Computed values

[r2SCAN] Ca3Ni2Sn4(010) surface [C2/m], slab thickness = 9.1 Å: density of states within about 0.2 eV of the Fermi level = 0.595 states/eV per atom
[PBEsol] Sn2Ge5C [Pm], neutral germanium vacancy (site 4 of 5), 32 atoms per supercell: density of states within about 0.4 eV of the Fermi level = 0.252 states/eV per atom
[PET-MAD-S 1.6 (machine-learned potential)] W3S7O2 [Cmmm] (remark: doubtful: the cell and its end members may not have kept one structure): energy of mixing from WO3 and WS3 in the P6/mmm structure = 198.6 meV/atom
[MACE-MPA-0 (machine-learned potential)] AuAg [Imma], (001) surface, 14.2 Å film: surface energy = 0.83 J/m2
[LDA] GeSi3C3Sn [Amm2]: density of states within about 0.2 eV of the Fermi level = 0.096 states/eV per atom
[PBEsol] Ba2CoWO6 [Fm-3m]: volume = 12.9 Å³/atom; vs observed: volume 13.33 Å³/atom (diffraction)
[HISS] Rh3Co7(110) surface [Amm2], slab thickness = 3.9 Å: density of states within about 0.2 eV of the Fermi level = 0.214 states/eV per atom, spin polarisation near the Fermi level = 29.54 %, largest spin moment on one atom = 2.458 μB
[HSE06] Cu2In2SeS3 [C2]: hole mass (harmonic mean over directions) = 0.413 m_e, energy of mixing from CuInSe2 and CuInS2 in the I-42d structure = 3.328 meV/atom
[HSE06] Y2ZrAs3(100) surface [I4/mmm], slab thickness = 8.0 Å (remark: doubtful: it includes the strain energy of another functional's geometry): surface energy = 1.34 J/m2
[WC] HfTiSi [P-62m] (remark: doubtful: it includes the strain energy of another functional's geometry): formation energy = -0.79 eV/atom
[PBEsol+SOC] wurtzite MgSe [P63mc]: computed widest gap near the Fermi level = 2.409 eV, computed gap between filled and empty levels = 2.409 eV; vs observed: MgSe (zincblende, F-43m): band gap 4.0 eV
[PET-MAD-S 1.6 (machine-learned potential)] orthorhombic SrCuO2, tungsten at the copper position, substitution level 1/8: substitution energy = -0.54 eV
[r²SCAN+D3(BJ)] La3Cu3Bi4 [I-43d], arsenic at the bismuth position, substitution level 1/16: substitution energy = -0.40 eV
[PBEsol] ZrCoGe [P4/nmm]: formation energy = -0.76 eV/atom
[r2SCAN] anti-ReO3 Cu3N, niobium at the copper position, substitution level 1/24 (remark: doubtful): substitution energy = 1.14 eV
[r2SCAN] Y8TeSeS8 [P-1]: formation energy = -2.24 eV/atom
[HSE06] La8Al2Ge(100) surface [C2/m], slab thickness = 8.8 Å (remark: doubtful: it includes the strain energy of another functional's geometry): surface energy = 0.95 J/m2
[r²SCAN+SOC] Sr2Ir4ZnSn3 [P-4m2], neutral tin vacancy (4-fold site), 30 atoms per supercell: density of states within about 0.4 eV of the Fermi level = 0.509 states/eV per atom
[PBEsol] Ir3Cu2 [R-3m] (remark: without LO-TO splitting): highest zone-center phonon frequency = 255 cm-1
[PBEsol] Ge7Si3 [I-4m2], neutral silicon vacancy (site 1 of 2), 50 atoms per supercell (remark: doubtful): net spin moment of the cell = 0.232 μB, largest spin moment on one atom = 0.016 μB
[optB88-vdW] Ti4NbGa3(100) surface [I4/mmm], slab thickness = 10.9 Å: density of states within about 0.2 eV of the Fermi level = 0.890 states/eV per atom
[HSE06+D3(BJ)] As2Te3 [P-1], Bi substituting for As (3-fold site), 1 in 20 (remark: doubtful: it includes the strain energy of another functional's geometry): substitution energy = -0.51 eV
[PBEsol] InGaAs2 [Cmmm]: formation energy = -0.17 eV/atom
[B1WC] CdAl4SbAs3Se [Pm]: onset of strong absorption (10 per μm) = 3.133 eV, reflectance at 589 nm = 28.15 %, refractive index at 589 nm = 3.260, extinction coefficient at 589 nm = 0.012, refractive index at 193 nm = 1.641, extinction coefficient at 193 nm = 2.827
[PBEsol] WAlN2 [P3m1]: density of states within about 0.2 eV of the Fermi level = 0.234 states/eV per atom, shear modulus (Hill average) = 98.23 GPa, Young's modulus (Hill average) = 260.9 GPa, elastic constant C11 = 366.0 GPa, elastic constant C12 = 186.4 GPa, elastic constant C13 = 163.7 GPa
[SOGGA] BeZn2STe2(10-10) surface [P63mc], slab thickness = 6.9 Å: electron affinity = 3.46 eV
[PBEsol] BeZn4S5 [R3m], (11-20) surface, 7.4 Å film: electron affinity = 3.40 eV
[PBEsol] Nb3Si2 [P4/mbm], lithium at the silicon position, 4.17% Li doping: density of states within about 0.4 eV of the Fermi level = 0.535 states/eV per atom
[r2SCAN] InNbO4 [Pnc2], neutral niobium self-interstitial, 24-atom simulation cell, with respect to the elemental phases: formation energy = 2.68 eV
[r2SCAN] ScCuSSe(001) surface [C2/m], slab thickness = 11.7 Å: electron affinity = 3.70 eV
[PET-OMat-S (machine-learned potential)] YRh4Ga2Al [R-3m], neutral Rh vacancy (11-fold site), 32-atom cell, from the pure elements: formation energy = 1.02 eV
[PBEsol] LaRuSbO6 [P312], bismuth at the ruthenium position, substitution level 1/6: net spin moment of the cell = 11 μB, largest spin moment on one atom = 1.374 μB